Calculated properties

1. BiSbSTe2 (R3m): MACE-MPA-0+D3(BJ) (machine-learned potential) heat of formation -0.2 eV per atom
2. vacancy-ordered double perovskite K2TiCl6 (Fm-3m): PBEsol mean atomic volume 26 A^3/atom [measured: volume = 26.08 Å³/atom (diffraction)]
3. TiNiSi4 (R-3m), (11-20) facet, 7.3 Å thick film: LDA density of states within about 0.2 eV of the Fermi energy 0.481 states/eV per atom
4. K2HN (R3m): SevenNet-0 (machine-learned potential) mean atomic volume 21 A^3/atom